## ZrPd3Si3 (Cmcm, no. 63)
DFT (r2SCAN) results
net magnetization: 0.0 Bohr magnetons per atom

## Ni3PdO4 (Pm-3m)
r2SCAN+U results
volume per atom: 10 Å³/atom

## LiInS2 (Fd-3m)
DFT (r2SCAN) results
volumetric mass density: 4.11 g cm⁻³
energy above the lowest-energy combination of other phases: 39 meV per atom
cohesive energy of the solid: 3.57 eV atom⁻¹
experiment: LiInS2 (Pna21): density = 3.52 g/cm³ (single crystal, as-grown, yellowish)

## FeNiAs2 (P2_1/m, no. 11)
DFT (r2SCAN) results
volume per atom: 14 Å³/atom

## FeCrF6 (R-3, no. 148)
DFT (PBE) results
enthalpy of formation: -2.4 eV atom⁻¹

## BaCa(CO3)2 (P21/m)
DFT (r2SCAN) results
shear modulus G: 30 GPa
elastic modulus: 77 GPa

## hematite (diiron trioxide), transition: Néel
r2SCAN+U+rVV10 fit to orders results
Curie-Weiss temperature from energy mapping: -1070 K
width of the magnon spectrum from mapping the energies of magnetic orders onto a spin model: 112 meV
magnon speed from a fit to the energies of magnetic configurations: 33.9 km s⁻¹
experiment: Curie-Weiss temperature = -2940 K (α, from susceptibility well above the Néel temperature)

## Ac2InSe4Br (Pbam, no. 55)
r2SCAN+rVV10 results
volume per atom: 27 Å³/atom

## AgBr (silver monobromide) (P3m1, no. 156)
hybrid DFT (HSE06) results
computed electronic band gap: 0.4 eV
experiment: AgBr (Fm-3m): band gap = 2.71 eV

## Li3Cu5S5 (P3m1, no. 156)
DFT (r2SCAN) results
net magnetization: 0.0 Bohr magnetons per atom

## K3Au3Bi2 (R-3m)
DD-r2SCANH with spin-orbit coupling results
Eg^dir − Eg (DD-r2SCANH): 0.00 eV

## KGaO2 (potassium metagallate) (P2_12_12_1, no. 19)
DFT (r2SCAN) results
net magnetization: 0.0 Bohr magnetons per atom

## LiLaSi2S6 (P1)
hybrid DFT (HSE06) results
computed electronic band gap: 3.4 eV

## SiO2 (silicon(IV) oxide) (Ama2, no. 40)
r2SCAN0 results
volume per atom: 15 Å³/atom
experiment: SiO2 (P3121): volume = 12.56 Å³/atom (diffraction)

## LiOsIF5 (P-1, no. 2)
DFT (r2SCAN) results
net magnetization: 0.0 Bohr magnetons per atom

## ZnMo3S4 (P1, no. 1)
hybrid DFT (HSE06) results
computed minimum direct band gap: 1.88 eV

## Cs2MgSnTe4 (I-42m, no. 121)
hybrid DFT (HSE06) results
computed minimum direct band gap: 2.20 eV

## ZrNbGa (P4/nmm, no. 129)
DFT (r2SCAN) results
volumetric mass density: 7.43 g cm⁻³
energy above the lowest-energy combination of other phases: 7 meV per atom
cohesive energy of the solid: 5.49 eV atom⁻¹
N(EF): 0.80 per eV per atom

## perovskite strontium cobaltate
DFT (r2SCAN) results
maximum local magnetic moment: 2.28 μ_B
volume magnetization μ0M: 0.64 T
magnitude of the spin polarization at the Fermi level: 62 %
energy by which FM order is favored over the best competing order: 35 meV per magnetic atom
experiment: ordered moment = 2.1 μB (cubic perovskite, polycrystal, for Co, electrochemical synthesis), saturation moment per atom = 0.5 μB (cubic perovskite)

## RaBaHf2O6 (Fm-3m, no. 225)
PBEsol, harmonic results
minimum PBEsol ω_opt at Γ (< 0 if imaginary): 79 cm⁻¹
highest Γ-point phonon frequency without LO-TO splitting (PBEsol): 793 cm⁻¹
lowest phonon frequency at cell-doubling q-points (PBEsol, negative if imaginary): 74 cm⁻¹
largest imaginary phonon frequency from PBEsol (shown as negative, 0 if none): 0 cm⁻¹
highest phonon frequency calculated with PBEsol: 793 cm⁻¹
PBEsol mean phonon frequency ⟨ω⟩: 271 cm⁻¹

## LuRuO4 (P2_1/c, no. 14)
DFT (r2SCAN) results
maximum local magnetic moment: 1.41 μ_B
volume magnetization μ0M: 0.00 T
energy by which FM order is favored over the best competing order: -66 meV per magnetic atom

## YbRe2 (P63/mmc)
DFT (r2SCAN) results
volume per atom: 18 Å³/atom

## Pb2FeO2(PO4) (Cmcm, no. 63)
r2SCAN+U results
enthalpy of formation: -1.8 eV atom⁻¹

## Cs2TiI6 (Fm-3m)
HSEsol results
volume per atom: 41 Å³/atom

## Rb2SiTe3 (C2/m, no. 12)
DFT (r2SCAN) results
enthalpy of formation: -0.8 eV atom⁻¹

## Zr6N6I3Cl5 (P1, no. 1)
r2SCAN+rVV10 results
volumetric mass density: 4.41 g cm⁻³
energy above the lowest-energy combination of other phases: 31 meV per atom
cohesive energy of the solid: 5.65 eV atom⁻¹

## α-rhenium(IV) oxide
DFT (PBE) results
net magnetization: 0.0 Bohr magnetons per atom

## Rb2Ba2Te3 (I2_13, no. 199)
r2SCAN+rVV10 results
net magnetization: 0.0 Bohr magnetons per atom

## RbLiP2S6 (C2, no. 5)
DFT (r2SCAN) results
enthalpy of formation: -0.7 eV atom⁻¹

## ScUO4 (P2_1/c, no. 14)
DFT (r2SCAN) results
volumetric mass density: 7.04 g cm⁻³
energy above the lowest-energy combination of other phases: -9 meV per atom
cohesive energy of the solid: 7.15 eV atom⁻¹

## CeCd2F8 (I-42m, no. 121)
DFT (r2SCAN) results
volume per atom: 15 Å³/atom

## RbMoO(PO4)Cl (P4/nmm, no. 129)
DFT (r2SCAN) results
volumetric mass density: 3.44 g cm⁻³
energy above the lowest-energy combination of other phases: -15 meV per atom
cohesive energy of the solid: 5.05 eV atom⁻¹